Relaxed structures from a DFT study of Ag on Bi's site in Bi2Te3 (R-3m)

They can include metastable forms and reference structures, such as a clean host or a free molecule. Learned potentials proposed many of the starting structures, and made any amorphous part.

A periodic cell (AgBi19Te30, charge -2), relaxed in r2SCAN+rVV10 with forces of up to 0.12 eV/Å left:
50
Lattice="-10.9873 3.8061 0 -2.1975 6.3435 -10.4599 -2.1975 -8.8809 -10.4599" pbc="T T T"
Bi -13.183 -0.034 -18.903
Bi -8.772 0.015 -18.896
Te -11.005 -1.329 -17.166
Te -6.604 -1.306 -17.151
Te -8.874 2.421 -17.152
Te -13.194 2.492 -17.186
Te -13.163 -2.493 -14.273
Te -8.751 -2.494 -14.283
Te -4.359 -2.487 -14.283
Te -6.545 1.314 -14.308
Te -10.989 1.291 -14.243
Te -13.121 5.099 -14.244
Bi -10.968 -3.787 -12.551
Bi -6.588 3.848 -12.567
Bi -13.201 7.639 -12.559
Bi -6.549 -3.772 -12.498
Bi -13.148 0.018 -12.523
Bi -8.705 -0.004 -12.498
Bi -4.368 0.006 -12.52
Bi -11.019 3.771 -12.442
Te -8.78 -5.075 -10.501
Te -10.971 -1.271 -10.508
Te -6.554 -1.27 -10.507
Te -13.177 2.542 -10.487
Te -8.76 2.532 -10.488
Te -4.385 2.541 -10.49
Te -6.59 6.328 -10.503
Te -10.969 6.355 -10.498
Te -4.408 -4.947 -10.412
Bi -2.183 -6.325 -8.428
Bi -8.723 -2.59 -8.439
Bi -11.008 1.209 -8.426
Bi -6.55 1.201 -8.409
Bi -2.244 1.183 -8.432
Bi -8.805 5.036 -8.446
Bi -4.387 5.056 -8.44
Ag -4.397 -2.691 -7.617
Te -2.114 -3.912 -6.679
Te -8.776 -0.069 -6.689
Te -4.395 -0.062 -6.72
Te -11.015 3.732 -6.686
Te -6.602 3.756 -6.694
Te -2.208 3.76 -6.705
Te -6.565 -1.225 -3.835
Te -2.187 -1.176 -3.817
Te -8.763 2.58 -3.841
Te -4.348 2.598 -3.817
Bi -6.579 1.258 -2.101
Bi -2.188 1.408 -1.99
Te -10.977 3.801 -0.043

A periodic cell (AgBi19Te30), relaxed in r2SCAN+rVV10:
50
Lattice="-10.9873 3.8061 0 -2.1975 6.3435 -10.4599 -2.1975 -8.8809 -10.4599" pbc="T T T"
Bi -13.188 -0.016 -18.85
Bi -8.803 0.043 -18.765
Te -11.021 -1.331 -17.107
Te -6.588 -1.299 -17.089
Te -13.239 2.508 -17.119
Te -8.821 2.483 -17.093
Te -8.758 -2.499 -14.276
Te -4.349 -2.492 -14.254
Te -10.958 1.295 -14.255
Te -6.56 1.348 -14.281
Te -13.151 -2.51 -14.237
Te -13.196 5.135 -14.237
Bi -8.803 0.058 -12.608
Bi -10.967 -3.792 -12.489
Bi -6.575 -3.784 -12.524
Bi -13.145 0 -12.489
Bi -4.385 0.022 -12.482
Bi -11.013 3.856 -12.464
Bi -6.609 3.865 -12.498
Bi -13.179 7.636 -12.478
Te -2.204 -8.864 -10.45
Te -10.943 -1.271 -10.467
Te -8.767 2.533 -10.468
Te -13.131 2.59 -10.531
Te -10.972 6.352 -10.452
Te -8.777 -5.074 -10.437
Te -4.413 2.543 -10.442
Te -6.582 6.367 -10.446
Te -4.412 -4.892 -10.338
Te -6.383 -1.404 -10.268
Ag -4.485 -2.588 -8.594
Bi -11.034 1.271 -8.454
Bi -2.215 -6.339 -8.442
Bi -6.626 1.216 -8.389
Bi -2.231 1.205 -8.426
Bi -8.777 5.051 -8.387
Bi -4.406 5.054 -8.367
Bi -8.764 -2.595 -8.329
Te -2.512 -3.65 -6.957
Te -4.429 -0.323 -6.852
Te -2.225 3.723 -6.659
Te -11.016 3.759 -6.669
Te -8.862 -0.047 -6.642
Te -6.604 3.741 -6.621
Te -6.562 -1.182 -3.808
Te -2.169 -1.216 -3.789
Te -8.771 2.578 -3.781
Te -4.352 2.566 -3.823
Bi -2.183 1.274 -2.061
Bi -6.573 1.29 -2.046

A periodic cell (AgBi19Te30, atomic moments summing to 1.3 μB), relaxed in r2SCAN+rVV10 with forces of up to 0.14 eV/Å left:
50
Lattice="-10.9873 3.8061 0 -2.1975 6.3435 -10.4599 -2.1975 -8.8809 -10.4599" pbc="T T T"
Bi -13.165 0.001 -18.858
Bi -8.737 0.021 -18.913
Te -10.967 -1.267 -17.127
Te -6.585 -1.287 -17.14
Te -13.137 2.508 -17.123
Te -13.172 -2.48 -14.279
Te -8.76 -2.5 -14.274
Te -4.368 -2.482 -14.284
Te -6.576 1.303 -14.282
Te -13.168 5.118 -14.251
Te -10.952 1.34 -14.241
Te -8.852 5.074 -14.203
Bi -13.136 0.031 -12.555
Bi -10.981 -3.779 -12.53
Bi -6.552 -3.771 -12.503
Bi -8.726 -0.023 -12.479
Bi -4.389 0.019 -12.51
Bi -6.607 3.805 -12.525
Bi -13.219 7.649 -12.523
Bi -11.059 3.8 -12.436
Te -8.781 -5.057 -10.485
Te -4.38 -5.051 -10.474
Te -10.977 -1.253 -10.484
Te -6.566 -1.278 -10.514
Te -4.397 2.533 -10.451
Te -6.598 6.338 -10.467
Te -8.786 2.547 -10.442
Te -11.007 6.341 -10.437
Te -2.358 -1.343 -10.303
Bi -2.13 -6.315 -8.37
Bi -8.693 -2.535 -8.426
Bi -10.997 1.248 -8.379
Bi -6.564 1.246 -8.356
Bi -2.216 1.235 -8.366
Bi -8.797 5.067 -8.404
Bi -4.367 5.079 -8.417
Ag -4.203 -2.47 -8.252
Te -6.369 -3.712 -6.894
Te -2.185 -3.837 -6.684
Te -6.597 3.765 -6.663
Te -2.2 3.799 -6.653
Te -8.787 -0.054 -6.641
Te -4.415 -0.098 -6.642
Te -11.001 3.761 -6.634
Te -2.206 -1.241 -3.819
Te -4.389 2.545 -3.838
Te -8.781 2.574 -3.804
Bi -6.6 1.286 -2.047
Bi -2.201 1.355 -2.03
Te -10.985 3.814 -0.016

A periodic cell (AgBi19Te30, charge -1, atomic moments summing to 0.6 μB), relaxed in r2SCAN+rVV10:
50
Lattice="-10.9873 3.8061 0 -2.1975 6.3435 -10.4599 -2.1975 -8.8809 -10.4599" pbc="T T T"
Bi -13.188 -0.014 -18.854
Bi -8.788 0.047 -18.811
Te -11.011 -1.323 -17.118
Te -6.597 -1.298 -17.111
Te -13.213 2.507 -17.123
Te -8.752 -2.495 -14.257
Te -4.352 -2.491 -14.256
Te -6.565 1.333 -14.275
Te -13.155 -2.504 -14.244
Te -10.943 1.296 -14.235
Te -13.187 5.124 -14.244
Bi -10.97 -3.792 -12.501
Bi -6.563 -3.782 -12.498
Bi -13.139 0.007 -12.492
Bi -8.758 0.028 -12.534
Bi -4.393 0.016 -12.495
Bi -6.617 3.858 -12.507
Bi -13.197 7.638 -12.5
Bi -11.033 3.82 -12.443
Te -8.78 -5.072 -10.453
Te -10.957 -1.272 -10.471
Te -8.779 2.544 -10.47
Te -4.412 2.541 -10.451
Te -13.175 2.563 -10.489
Te -6.589 6.349 -10.459
Te -10.981 6.356 -10.459
Te -4.402 -4.933 -10.373
Te -6.461 -1.35 -10.363
Ag -4.499 -2.582 -8.516
Bi -2.202 -6.318 -8.419
Bi -8.744 -2.586 -8.362
Bi -6.602 1.211 -8.385
Bi -2.25 1.206 -8.411
Bi -11.041 1.252 -8.428
Bi -8.795 5.053 -8.4
Bi -4.404 5.058 -8.39
Te -2.41 -3.712 -6.877
Te -4.423 -0.235 -6.806
Te -6.6 -3.853 -6.682
Te -2.224 3.745 -6.665
Te -11.023 3.754 -6.662
Te -8.839 -0.053 -6.647
Te -6.61 3.752 -6.642
Te -6.58 -1.21 -3.804
Te -2.184 -1.198 -3.789
Te -8.773 2.577 -3.795
Te -4.358 2.571 -3.81
Bi -6.586 1.271 -2.055
Bi -2.189 1.321 -2.031
Te -0.003 0.003 -0.002

A periodic cell (AgBi19Te30), relaxed in r2SCAN+rVV10:
50
Lattice="-10.9873 3.8061 0 -2.1975 6.3435 -10.4599 -2.1975 -8.8809 -10.4599" pbc="T T T"
Bi -13.141 0.065 -18.864
Bi -8.77 0.077 -18.917
Te -6.619 -1.262 -17.157
Te -10.988 -1.243 -17.142
Te -13.186 2.546 -17.144
Te -13.175 -2.488 -14.297
Te -8.772 -2.461 -14.278
Te -4.391 -2.469 -14.282
Te -6.567 1.316 -14.284
Te -11.006 1.33 -14.238
Te -13.128 5.08 -14.201
Te -8.901 4.982 -14.145
Bi -10.974 -3.769 -12.554
Bi -13.181 0.011 -12.533
Bi -8.768 0.035 -12.514
Bi -4.376 0.04 -12.517
Bi -6.597 3.785 -12.466
Bi -13.224 7.608 -12.485
Bi -6.562 -3.575 -12.398
Bi -11.108 3.722 -12.372
Te -4.435 -5.114 -10.564
Te -8.789 -5.054 -10.518
Te -6.578 -1.29 -10.541
Te -11.01 -1.248 -10.513
Te -6.614 6.335 -10.481
Te -8.732 2.49 -10.371
Te -4.417 2.504 -10.42
Te -11.039 6.33 -10.404
Te -2.39 -1.355 -10.28
Ag -4.167 -2.933 -8.514
Bi -4.381 5.139 -8.455
Bi -2.174 -6.264 -8.398
Bi -8.736 -2.557 -8.45
Bi -11.036 1.238 -8.374
Bi -8.826 5.114 -8.417
Bi -2.203 1.286 -8.305
Bi -6.601 1.377 -8.203
Te -6.406 -3.684 -6.924
Te -2.204 -3.839 -6.67
Te -2.177 3.857 -6.699
Te -8.81 -0.064 -6.646
Te -10.991 3.758 -6.63
Te -6.651 3.861 -6.627
Te -4.42 0.325 -6.105
Te -4.414 2.296 -4.109
Te -2.182 -1.33 -3.82
Te -8.822 2.545 -3.796
Bi -6.67 1.17 -2.08
Bi -2.154 1.234 -2.094
Te -0.027 0.027 -0.046

A periodic cell (AgBi19Te30, atomic moments summing to 1.3 μB), relaxed in r2SCAN+rVV10:
50
Lattice="-10.9873 3.8061 0 -2.1975 6.3435 -10.4599 -2.1975 -8.8809 -10.4599" pbc="T T T"
Bi -8.769 0.019 -18.887
Bi -13.188 0.019 -18.835
Te -10.985 -1.27 -17.111
Te -6.604 -1.289 -17.126
Te -13.195 2.531 -17.122
Te -13.167 -2.498 -14.265
Te -8.768 -2.493 -14.261
Te -4.364 -2.488 -14.271
Te -6.573 1.308 -14.269
Te -10.92 1.316 -14.207
Te -13.172 5.105 -14.224
Te -8.831 5.089 -14.199
Bi -10.986 -3.793 -12.511
Bi -6.572 -3.776 -12.509
Bi -13.155 0.007 -12.53
Bi -8.764 0.022 -12.508
Bi -4.394 0.015 -12.493
Bi -6.592 3.821 -12.507
Bi -13.215 7.625 -12.498
Bi -11.033 3.832 -12.41
Te -2.209 -8.876 -10.457
Te -8.79 -5.065 -10.47
Te -4.403 -5.069 -10.498
Te -10.979 -1.261 -10.477
Te -6.451 -1.355 -10.368
Te -2.314 -1.31 -10.354
Te -8.776 2.538 -10.423
Te -4.414 2.523 -10.432
Te -11.009 6.346 -10.427
Te -6.6 6.335 -10.45
Ag -4.402 -2.47 -8.54
Bi -2.197 -6.316 -8.422
Bi -8.737 -2.545 -8.408
Bi -2.238 1.239 -8.351
Bi -11.029 1.263 -8.414
Bi -8.808 5.072 -8.38
Bi -4.394 5.066 -8.384
Bi -6.595 1.25 -8.325
Te -6.405 -3.723 -6.861
Te -2.411 -3.714 -6.855
Te -8.839 -0.059 -6.631
Te -4.427 -0.111 -6.644
Te -11.02 3.756 -6.632
Te -6.618 3.774 -6.626
Te -2.213 3.785 -6.636
Te -2.192 -1.265 -3.814
Te -4.385 2.54 -3.823
Te -8.787 2.564 -3.786
Bi -6.602 1.28 -2.034
Bi -2.194 1.313 -2.036

A periodic cell (AgBi19Te30, charge -1, atomic moments summing to 0.6 μB), relaxed in r2SCAN+rVV10:
50
Lattice="-10.9873 3.8061 0 -2.1975 6.3435 -10.4599 -2.1975 -8.8809 -10.4599" pbc="T T T"
Bi -13.204 -0.019 -18.862
Bi -8.767 0.036 -18.897
Te -11.01 -1.288 -17.137
Te -6.615 -1.293 -17.14
Te -13.181 2.501 -17.147
Te -13.197 -2.488 -14.271
Te -8.793 -2.488 -14.268
Te -4.395 -2.486 -14.283
Te -10.977 1.326 -14.25
Te -6.584 1.316 -14.291
Te -13.169 5.103 -14.243
Te -8.854 5.091 -14.219
Bi -11.007 -3.784 -12.528
Bi -6.589 -3.77 -12.497
Bi -13.161 0.031 -12.547
Bi -8.74 0.003 -12.481
Bi -4.41 0.013 -12.522
Bi -6.64 3.836 -12.524
Bi -13.247 7.632 -12.536
Bi -11.091 3.769 -12.406
Te -8.811 -5.067 -10.483
Te -11.003 -1.256 -10.494
Te -6.584 -1.264 -10.497
Te -4.422 2.534 -10.462
Te -11.026 6.347 -10.459
Te -6.628 6.331 -10.474
Te -4.419 -4.96 -10.424
Te -2.319 -1.315 -10.376
Te -8.812 2.542 -10.449
Bi -2.169 -6.324 -8.394
Bi -8.714 -2.566 -8.434
Bi -11.04 1.22 -8.388
Bi -6.591 1.234 -8.374
Bi -2.275 1.205 -8.388
Bi -8.835 5.06 -8.4
Bi -4.409 5.064 -8.411
Ag -4.255 -2.587 -8.109
Te -6.512 -3.799 -6.794
Te -2.189 -3.887 -6.671
Te -8.807 -0.06 -6.662
Te -4.452 -0.122 -6.711
Te -6.63 3.772 -6.656
Te -2.24 3.772 -6.667
Te -11.048 3.746 -6.644
Te -2.243 -1.192 -3.799
Te -8.809 2.573 -3.813
Te -4.399 2.563 -3.811
Bi -6.626 1.266 -2.06
Bi -2.219 1.382 -1.992
Te -0.028 0.002 -0.02

A periodic cell (AgBi19Te30, charge -1, atomic moments summing to 0.6 μB), relaxed in r2SCAN+rVV10 with forces of up to 0.11 eV/Å left:
50
Lattice="-10.9873 3.8061 0 -2.1975 6.3435 -10.4599 -2.1975 -8.8809 -10.4599" pbc="T T T"
Bi -13.201 0.004 -18.858
Bi -8.765 0.051 -18.916
Te -10.998 -1.265 -17.137
Te -6.623 -1.282 -17.142
Te -13.172 2.517 -17.144
Te -13.192 -2.473 -14.274
Te -8.788 -2.474 -14.269
Te -4.391 -2.474 -14.293
Te -6.585 1.322 -14.285
Te -10.98 1.34 -14.243
Te -13.165 5.119 -14.242
Te -8.859 5.071 -14.205
Bi -11 -3.77 -12.53
Bi -6.583 -3.752 -12.501
Bi -13.164 0.045 -12.547
Bi -8.748 0.015 -12.475
Bi -4.408 0.026 -12.526
Bi -6.627 3.829 -12.506
Bi -13.232 7.649 -12.524
Bi -11.067 3.797 -12.431
Te -8.808 -5.059 -10.495
Te -4.42 -5.001 -10.462
Te -6.589 -1.261 -10.514
Te -11.007 -1.243 -10.497
Te -4.409 2.54 -10.456
Te -6.621 6.334 -10.47
Te -8.812 2.551 -10.44
Te -11.021 6.352 -10.445
Te -2.373 -1.339 -10.307
Bi -2.174 -6.298 -8.376
Bi -8.714 -2.539 -8.449
Ag -4.25 -2.501 -8.352
Bi -11.042 1.233 -8.373
Bi -2.254 1.228 -8.38
Bi -6.587 1.253 -8.368
Bi -8.827 5.072 -8.401
Bi -4.397 5.081 -8.417
Te -6.405 -3.716 -6.893
Te -2.219 -3.853 -6.685
Te -8.805 -0.055 -6.659
Te -4.447 -0.121 -6.713
Te -6.618 3.778 -6.656
Te -2.233 3.79 -6.66
Te -11.039 3.759 -6.635
Te -2.233 -1.213 -3.807
Te -8.797 2.581 -3.81
Te -4.395 2.56 -3.818
Bi -6.616 1.279 -2.058
Bi -2.212 1.355 -2.02
Te -0.019 0.011 -0.02

A periodic cell (AgBi19Te30, charge -2), relaxed in r2SCAN+rVV10 with forces of up to 0.11 eV/Å left:
50
Lattice="-10.9873 3.8061 0 -2.1975 6.3435 -10.4599 -2.1975 -8.8809 -10.4599" pbc="T T T"
Bi -13.197 -0.011 -18.93
Bi -8.786 0.033 -18.935
Te -11.02 -1.309 -17.192
Te -6.624 -1.287 -17.181
Te -8.898 2.432 -17.186
Te -13.208 2.511 -17.222
Te -13.184 -2.478 -14.304
Te -8.769 -2.476 -14.311
Te -4.378 -2.476 -14.31
Te -11.009 1.303 -14.257
Te -6.563 1.321 -14.332
Te -13.13 5.098 -14.258
Bi -10.988 -3.77 -12.581
Bi -13.17 0.032 -12.551
Bi -6.6 3.854 -12.587
Bi -13.22 7.643 -12.582
Bi -6.57 -3.76 -12.527
Bi -8.72 0.007 -12.518
Bi -4.388 0.016 -12.543
Bi -11.044 3.776 -12.444
Te -8.8 -5.055 -10.529
Te -4.428 -4.977 -10.473
Te -10.99 -1.257 -10.537
Te -6.567 -1.253 -10.529
Te -2.224 -1.26 -10.495
Te -8.773 2.538 -10.497
Te -4.401 2.55 -10.508
Te -6.61 6.332 -10.529
Te -10.994 6.364 -10.514
Bi -2.202 -6.314 -8.463
Bi -8.733 -2.564 -8.476
Bi -8.821 5.055 -8.469
Bi -4.403 5.073 -8.465
Bi -11.027 1.227 -8.447
Bi -6.566 1.218 -8.42
Bi -2.26 1.203 -8.443
Ag -4.39 -2.604 -7.417
Te -2.115 -3.92 -6.692
Te -8.795 -0.055 -6.709
Te -4.415 0.016 -6.677
Te -11.03 3.747 -6.707
Te -6.622 3.774 -6.721
Te -2.22 3.783 -6.73
Te -2.202 -1.184 -3.852
Te -8.782 2.587 -3.863
Te -6.592 -1.222 -3.84
Te -4.372 2.618 -3.837
Bi -6.6 1.268 -2.122
Bi -2.21 1.414 -2.021
Te -10.996 3.812 -0.074

A periodic cell (AgBi19Te30, charge -2), relaxed in r2SCAN+rVV10 with forces of up to 0.10 eV/Å left:
50
Lattice="-10.9873 3.8061 0 -2.1975 6.3435 -10.4599 -2.1975 -8.8809 -10.4599" pbc="T T T"
Bi -13.195 -0.026 -18.893
Bi -8.777 0.038 -18.882
Te -11.013 -1.314 -17.157
Te -13.198 2.499 -17.171
Te -8.84 2.456 -17.162
Te -6.613 -1.295 -17.14
Te -13.176 -2.487 -14.266
Te -8.762 -2.483 -14.273
Te -4.37 -2.477 -14.277
Te -6.557 1.328 -14.3
Te -10.996 1.309 -14.247
Te -13.143 5.115 -14.236
Bi -10.977 -3.775 -12.538
Bi -6.558 -3.765 -12.486
Bi -13.158 0.025 -12.521
Bi -8.723 0.008 -12.492
Bi -4.385 0.016 -12.518
Bi -6.617 3.854 -12.545
Bi -13.211 7.65 -12.538
Bi -11.043 3.774 -12.432
Te -8.791 -5.065 -10.491
Te -10.98 -1.258 -10.499
Te -6.575 -1.258 -10.505
Te -2.213 -1.259 -10.467
Te -8.783 2.542 -10.477
Te -4.4 2.553 -10.481
Te -6.605 6.343 -10.495
Te -10.987 6.362 -10.483
Te -4.414 -4.898 -10.375
Bi -2.187 -6.312 -8.405
Bi -8.726 -2.582 -8.425
Bi -11.028 1.219 -8.409
Bi -6.564 1.208 -8.396
Bi -2.268 1.189 -8.426
Bi -8.816 5.049 -8.432
Bi -4.402 5.064 -8.432
Ag -4.365 -2.729 -7.889
Te -4.418 -0.131 -6.766
Te -2.147 -3.89 -6.666
Te -8.792 -0.058 -6.68
Te -11.031 3.749 -6.677
Te -6.615 3.767 -6.68
Te -2.228 3.769 -6.699
Te -6.593 -1.227 -3.815
Te -2.206 -1.16 -3.799
Te -8.777 2.589 -3.827
Te -4.368 2.596 -3.812
Bi -6.596 1.265 -2.088
Bi -2.204 1.397 -1.997
Te -0.006 0.009 -0.031

A periodic cell (AgBi19Te30, charge -2), relaxed in r2SCAN+rVV10:
50
Lattice="-10.9873 3.8061 0 -2.1975 6.3435 -10.4599 -2.1975 -8.8809 -10.4599" pbc="T T T"
Bi -13.195 -0.019 -18.877
Bi -8.772 0.058 -18.868
Te -13.192 2.503 -17.152
Te -11.01 -1.302 -17.143
Te -6.612 -1.287 -17.128
Te -13.174 -2.485 -14.256
Te -8.768 -2.477 -14.257
Te -4.372 -2.477 -14.263
Te -6.566 1.329 -14.275
Te -10.977 1.318 -14.243
Te -13.158 5.114 -14.229
Te -8.807 5.109 -14.247
Bi -10.982 -3.774 -12.52
Bi -6.565 -3.772 -12.488
Bi -13.147 0.031 -12.512
Bi -8.726 0.012 -12.473
Bi -4.392 0.019 -12.498
Bi -6.626 3.853 -12.517
Bi -13.217 7.648 -12.525
Bi -11.059 3.769 -12.417
Te -8.794 -5.061 -10.474
Te -10.982 -1.256 -10.483
Te -6.57 -1.263 -10.481
Te -8.798 2.547 -10.459
Te -4.404 2.549 -10.46
Te -6.608 6.344 -10.472
Te -10.998 6.36 -10.464
Te -4.409 -4.914 -10.385
Te -2.249 -1.279 -10.423
Bi -2.182 -6.303 -8.39
Bi -8.717 -2.577 -8.4
Bi -11.037 1.222 -8.384
Bi -6.575 1.209 -8.39
Bi -2.27 1.204 -8.394
Bi -8.812 5.055 -8.409
Bi -4.407 5.074 -8.41
Ag -4.3 -2.628 -8.163
Te -4.429 -0.156 -6.771
Te -2.191 -3.867 -6.681
Te -6.573 -3.843 -6.735
Te -8.8 -0.057 -6.658
Te -11.034 3.753 -6.654
Te -6.617 3.771 -6.662
Te -2.23 3.774 -6.674
Te -2.216 -1.172 -3.787
Te -8.781 2.586 -3.809
Te -4.373 2.589 -3.805
Bi -6.603 1.263 -2.062
Bi -2.201 1.385 -1.995
Te -0.009 0.008 -0.021

A periodic cell (AgBi37Te57), relaxed in r2SCAN+rVV10:
95
Lattice="-4.3949 10.1496 -10.4599 -15.3822 3.8061 0 -4.3949 12.687 10.4599" pbc="T T T"
Bi -17.61 12.702 -8.456
Bi -8.777 12.737 -8.472
Bi -13.166 12.71 -8.433
Te -6.601 11.431 -6.762
Te -17.591 15.223 -6.754
Te -13.188 15.243 -6.763
Te -4.408 7.633 -6.734
Te -15.382 11.466 -6.741
Te -10.962 11.463 -6.749
Te -8.789 15.241 -6.742
Te -10.971 6.339 -3.74
Te -6.571 6.378 -3.714
Te -17.584 10.233 -3.699
Te -13.184 10.201 -3.727
Te -8.762 10.177 -3.687
Te -4.419 10.212 -3.69
Te -15.408 14.015 -3.685
Te -10.911 13.972 -3.701
Te -6.585 13.953 -3.671
Te -13.255 17.705 -3.672
Te -8.786 17.723 -3.682
Te -17.595 17.752 -3.642
Bi -13.088 12.761 -2.06
Bi -8.738 5.097 -2.043
Bi -4.361 5.133 -1.989
Bi -10.972 8.902 -2.035
Bi -6.561 8.903 -1.955
Bi -17.612 12.771 -2.003
Bi -11.02 16.47 -2.01
Bi -6.587 16.476 -1.982
Bi -17.592 20.302 -1.976
Bi -13.233 20.258 -2.006
Bi -8.789 20.252 -1.991
Bi -15.364 9.117 -1.924
Bi -8.656 12.625 -1.883
Bi -15.47 16.442 -1.889
Bi -19.776 16.514 -1.937
Te -11.019 3.807 -0.053
Te -2.174 3.765 -0.066
Te -13.203 7.569 -0.067
Te -15.374 11.395 -0.057
Te -6.594 3.815 -0.024
Te -8.802 7.606 -0.016
Te -4.383 7.575 -0.037
Te -11.01 11.414 -0.019
Te -13.185 15.194 0.034
Te -11.021 19.023 0.029
Te -21.982 22.827 0.025
Te -17.568 22.827 0.047
Te -13.171 22.843 -0.037
Te -6.53 11.392 0.092
Te -8.756 15.203 0.093
Te -19.783 19.033 0.096
Te -15.423 19.015 0.121
Te -17.735 15.166 0.192
Bi -15.397 6.326 1.982
Bi -11.008 6.34 2.006
Bi -6.6 6.434 2.042
Ag -4.31 9.857 1.971
Bi -13.161 10.077 2.013
Bi -8.746 10.148 2.037
Bi -8.842 17.773 2.038
Bi -19.791 21.621 2.037
Bi -15.364 21.585 2.047
Bi -10.988 21.571 2.015
Bi -17.577 10.156 2.051
Bi -11.03 13.917 2.052
Bi -6.642 14.03 2.145
Bi -13.182 17.747 2.058
Bi -17.591 17.858 2.122
Bi -15.455 13.993 2.194
Te -6.479 8.987 3.621
Te -15.373 8.836 3.699
Te -10.984 8.848 3.71
Te -13.192 12.61 3.736
Te -17.628 12.667 3.696
Te -13.159 20.293 3.739
Te -8.816 12.652 3.76
Te -15.375 16.501 3.812
Te -10.989 16.457 3.755
Te -6.642 16.571 3.761
Te -17.54 20.382 3.762
Te -19.761 16.836 4.182
Te -19.813 18.618 6.339
Te -6.662 11.288 6.75
Te -17.544 15.086 6.738
Te -13.192 15.212 6.735
Te -8.811 15.183 6.701
Te -15.38 11.377 6.773
Te -11.024 11.387 6.764
Bi -17.518 17.637 8.349
Bi -6.663 13.84 8.356
Bi -10.962 13.99 8.418
Bi -15.325 13.911 8.468
Te -4.399 12.668 10.427

A periodic cell (AgBi37Te57, charge -1, atomic moments summing to 0.6 μB), relaxed in r2SCAN+rVV10:
95
Lattice="-4.3949 10.1496 -10.4599 -15.3822 3.8061 0 -4.3949 12.687 10.4599" pbc="T T T"
Bi -17.597 12.679 -8.436
Bi -13.193 12.69 -8.432
Bi -8.804 12.701 -8.433
Te -4.402 7.603 -6.74
Te -15.381 11.411 -6.741
Te -10.984 11.415 -6.74
Te -6.599 11.416 -6.735
Te -17.585 15.219 -6.737
Te -13.194 15.209 -6.727
Te -8.778 15.24 -6.72
Te -13.175 17.778 -3.754
Te -10.981 6.362 -3.711
Te -6.583 6.369 -3.698
Te -17.585 10.167 -3.71
Te -13.167 10.161 -3.717
Te -8.776 10.169 -3.705
Te -4.388 10.166 -3.717
Te -15.364 13.966 -3.713
Te -10.93 13.952 -3.695
Te -6.594 13.97 -3.716
Te -17.573 17.775 -3.708
Te -8.772 17.789 -3.738
Bi -13.178 5.087 -2.027
Bi -8.771 5.095 -2.006
Bi -4.379 5.16 -1.957
Bi -15.365 8.896 -2.034
Bi -10.962 8.897 -2.004
Bi -6.565 8.912 -1.999
Bi -17.552 12.712 -2.013
Bi -13.136 12.701 -2.012
Bi -8.721 12.677 -1.963
Bi -19.76 16.507 -2.014
Bi -15.409 16.477 -1.977
Bi -10.988 16.516 -2.04
Bi -6.588 16.507 -2.026
Bi -17.568 20.324 -2.032
Bi -13.178 20.29 -2.044
Bi -8.79 20.32 -2.035
Te -15.384 3.819 0.007
Te -10.991 3.812 0.004
Te -6.595 3.824 0.01
Te -2.194 3.828 0.008
Te -13.187 7.613 -0.001
Te -8.781 7.618 0.014
Te -15.376 11.416 -0.017
Te -10.973 11.418 0.006
Te -17.576 15.232 -0.027
Te -13.162 15.229 -0.005
Te -8.789 15.226 0.007
Te -19.78 19.04 -0.004
Te -15.381 19.05 -0.006
Te -10.98 19.038 0.002
Te -21.981 22.844 0.001
Te -17.585 22.839 0.002
Te -13.189 22.845 0.007
Te -4.395 7.753 0.079
Te -6.481 11.36 0.075
Ag -4.498 10.096 1.914
Bi -10.997 6.34 2.032
Bi -15.4 6.355 2.035
Bi -13.194 10.149 2.024
Bi -17.607 10.208 2.032
Bi -15.441 13.939 2.019
Bi -11.003 13.935 2.031
Bi -6.585 13.906 2.033
Bi -17.628 17.719 2.017
Bi -13.213 17.746 2.014
Bi -8.8 17.738 2.029
Bi -19.797 21.553 2.027
Bi -15.408 21.553 2.027
Bi -11.008 21.561 2.02
Bi -6.607 6.41 2.103
Bi -8.75 10.111 2.09
Te -17.763 12.811 3.545
Te -19.775 16.263 3.551
Te -15.39 8.904 3.717
Te -11.002 8.874 3.723
Te -6.588 8.887 3.739
Te -13.202 12.678 3.72
Te -8.782 12.678 3.744
Te -15.396 16.477 3.713
Te -11 16.485 3.721
Te -6.585 16.469 3.732
Te -17.593 20.276 3.72
Te -13.193 20.285 3.719
Te -15.394 11.443 6.735
Te -10.983 11.45 6.741
Te -6.591 11.465 6.734
Te -17.581 15.242 6.733
Te -19.783 19.028 6.722
Te -13.182 15.247 6.751
Te -8.791 15.301 6.778
Bi -15.379 13.972 8.437
Bi -6.592 13.991 8.449
Bi -10.97 13.996 8.461
